DFT results

LDA gives B2Ir3Pu in P6/mmm, No. 191 (ε_biax = +2.4% in the (0001) plane) a volume per atom of 13.3 Å3/atom. PET-OMat-S (machine-learned potential) predicts that Au2In3Sb2 in Fmm2, No. 42 (P = 2 GPa) has a volume per atom of 23.4 Å3/atom. MACE-MPA-0 (machine-learned potential) gives As2CdCoMgO8 in P1, No. 1 a volume per atom of 13.5 Å3/atom. HISS gives AlN2Nb3 in P63/mmc, No. 194 (ε_biax = -3% in the (0001) plane) a volume per atom of 12.6 Å3/atom. MS2 gives Cu3GeMn2 in P63/mmc, No. 194 (remark: not the ground state) a volume per atom of 13.1 Å3/atom. rev-vdW-DF2 predicts that CGeSi in P-3m1, No. 164 (ε_biax = -1.2% in the (0001) plane) has a volume per atom of 14.7 Å3/atom. In experiments on PbTiO3 (P4mm), the volume is 12.68 Å³/atom (298 K, diffraction). AM05 gives lead titanate in Amm2, No. 38 a volume per atom of 12.4 Å3/atom. PET-OMat-S (machine-learned potential) predicts that MgSSeZn in P2/m, No. 10 (P = 9 GPa) has a volume per atom of 16.9 Å3/atom.